Mg2GeSiO6 (space group R3) / SevenNet-0 (machine-learned potential) / ΔHf -2.4 eV atom⁻¹
W₂Mo₂S₃Se₅ (space group P3m1), +1.6% equibiaxial strain in (0001) / PBE+D3(BJ) / mean atomic volume 19 Å3/atom
ScIn₄AlN₆ (space group Cm), [100] axis strained by +2%, remaining dimensions unchanged / DFT (PBE) / E_strained − E_unstrained 3.725 meV per atom / σ (uniaxial, tension positive) 4.192 GPa
Rb₃TaO₈ (space group I4̄2m), fixed Cs₃TaO₈ cell / HSE06@PBE / computed band gap 5.3 eV
Hg₂SeTe (space group R3m) / DFT (PBEsol) / lowest zone-centre optic mode frequency (negative when imaginary) 20.10 cm^-1
yttrium metaborate (space group Ibam), (100) biaxial strain, ε∥ = +2.4%, ε⊥ = 0 / r2SCAN meta-GGA / mean nearest-neighbor separation 1.488 angstrom / smallest first-neighbour distance of boron 1.342 angstrom / maximum first-shell bond length around boron 1.473 angstrom
SnCdSeTe (space group Cm), fixed SnGeSeTe cell / RPBE / electronic density of states near the Fermi level (within about 0.2 eV) 0.119 states/eV per atom
Li₂CuMn₃O₈ (space group R3̄m) / DFT (PBE) (remark: doubtful) / mean atomic volume 10 Å3/atom
InI, sheet / DFT (PBEsol) / effective mass of electrons 0.23 m_e
CdTi₂SnO₆ (space group R3) / DFT (PBEsol) / ΔHf -2.3 eV atom⁻¹
In₄PAs₂Sb (space group P3m1) / DFT (PBEsol) (remark: without LO-TO splitting) / ω_max(Γ) 303 cm^-1
SrPbTi₂O₆ (space group P4/mmm), under 12 GPa / r2SCAN meta-GGA / lattice constant a 3.848 angstrom / lattice parameter c 7.702 angstrom / density ρ 7.084 g/cm^3 / mean nearest-neighbor separation 2.079 angstrom / smallest first-neighbour distance of oxygen 1.913 angstrom / maximum first-shell bond length around oxygen 1.939 angstrom
AgIn (space group P4/mmm), +0.5% equibiaxial strain in (100) / DFT (PBE) / computed band gap 0.0 eV
Pb₂CGe (space group R3m) / PBE+D3 / ΔHf 0.4 eV atom⁻¹
YTlBr₄ (space group Cmmm), [001] axis strained by +2.25%, remaining dimensions unchanged / HSE06@PBE / computed band gap 4.1 eV
TaNbVN₃ (space group Pm) / DFT (PBE) / mean atomic volume 10 Å3/atom
CoPt₂NiSi₄ (space group Pm) / SevenNet-0 (machine-learned potential) (remark: without LO-TO splitting) / ω_max(Γ) 378 cm^-1
carbon, ultrathin sheet, +1.5% in-plane uniaxial strain perpendicular to the shortest lattice vector / DFT (PBEsol) / E_strained − E_unstrained 5.890 meV per atom / uniaxial membrane stress (negative in compression) 5.034 N/m
Ge3Sb4 (space group Fd-3m) / DFT (PBE) / electronic density of states near the Fermi level (within about 0.4 eV) 0.688 states/eV per atom / C11 48.30 GPa / C12 45.22 GPa / C44 -3.05 GPa
ZrNiSi₂ (space group Pmn2₁), +0.75% equibiaxial strain in (100) / DFT (PBE) / computed band gap 0.0 eV
AgCuAl₂ (space group R3m), -2% equibiaxial strain in (112̄0) / DFT (PBE) / mean atomic volume 15 Å3/atom
zinc-blende SiGe (space group F-43m) / r2SCAN meta-GGA / Voigt–Reuss–Hill shear modulus 63.48 GPa / VRH Young's modulus 148.2 GPa / C44 76.38 GPa
Pb2STe (space group Pm) / PET-OMAD-S (machine-learned potential) / mean atomic volume 31 Å3/atom
Sn₃HfZr₂O₉ (space group Cmmm) / DFT (PBEsol) / density ρ 6.753 g/cm^3 / mean nearest-neighbor separation 2.124 angstrom / lattice constant a 5.820 angstrom / lattice parameter b 17.93 angstrom / lattice parameter c 4.058 angstrom / first-shell ⟨d⟩ at the Sn site 2.830 angstrom
rock-salt lead monotelluride / MACE-MPA-0 (machine-learned potential) (remark: without LO-TO splitting) / ω_max(Γ) 33 cm^-1 [expt.: highest zone-centre phonon = 31.7 cm⁻¹ (a transverse optical mode, at 300 K)]
FePt2Co (space group P4/mmm) / DFT (PBEsol) / electronic density of states near the Fermi level (within about 0.2 eV) 0.774 states/eV per atom / ⟨vF⟩ 3.846 10⁵ m/s / spin polarisation of the electronic states near the Fermi level -43.08 % / highest spin moment of any atom 2.974 μ_B
CoRh (space group P-6m2) / DFT (PBEsol) / electronic density of states near the Fermi level (within about 0.2 eV) 1.170 states/eV per atom / ⟨vF⟩ 3.426 10⁵ m/s / spin polarisation of the electronic states near the Fermi level -13.13 % / highest spin moment of any atom 1.925 μ_B
Ga₃AlP₄ (space group P3m1), ε_[0001] = +1%, uniaxial / GFN1-xTB (tight binding) / E_strained − E_unstrained 0.911 meV per atom / σ (uniaxial, tension positive) 1.305 GPa
Al₂PAs (space group R3m), +1.5% equibiaxial strain in (0001) / GW (G0W0 from PBE) / computed band gap 2.1 eV
SnGe₃Se₂S₂ (space group Pm) / PW91 / computed band gap 0.8 eV
Ba₂ZrTiO₆ (space group P4/mmm) / DFT (PBEsol) / lattice constant a 5.750 angstrom / lattice parameter c 4.102 angstrom / density ρ 6.242 g/cm^3 / mean nearest-neighbor separation 2.174 angstrom
Si8C5Ge3 (space group Pm), at 5 GPa / r2SCAN meta-GGA / lattice constant a 6.462 angstrom / lattice parameter b 2.936 angstrom / lattice parameter c 11.13 angstrom / density ρ 4.019 g/cm^3 / mean nearest-neighbor separation 1.893 angstrom / smallest first-neighbour distance of silicon 1.835 angstrom